Computed values

GGA-PBEsol predicts that TiCoPtAl (space group F-43m) (-1.2% uniaxial strain along [001]) has a V/N of 14 Å³/atom.
r²SCAN gives rhombohedral cobalt (space group R3̄m, rhombohedral) a V/N of 11 Å³/atom. Experimentally, Co (Fm-3m) has a volume of 11.13 Å³/atom (291 K, diffraction).
r²SCAN predicts that tetragonal UAsSe (space group P4/nmm, tetragonal) has a V/N of 23 Å³/atom. Measurements on it find a volume of 22.11 Å³/atom (diffraction).
MACE-MPA-0 (machine-learned potential) gives tetragonal TiPt₂Al (space group P4/mmm, tetragonal) a V/N of 15 Å³/atom.
GGA-PBEsol predicts that tetragonal TiPt₇ (space group I4/mmm, tetragonal) (-0.5% (001) biaxial strain) has a V/N of 15 Å³/atom.
HSE06 gives Zn2AsN3 (space group Cmc21) a V/N of 12 Å³/atom.
PET-OMAD-S (machine-learned potential) predicts that tetragonal PdAuIn (space group I4mm, tetragonal) (-1.5% strain applied along the [001] axis) has a V/N of 17 Å³/atom.
GGA-PBEsol predicts that tetragonal ordered AlTe₀.₅S₀.₅ (space group P4/mmm, tetragonal) has a V/N of 21 Å³/atom.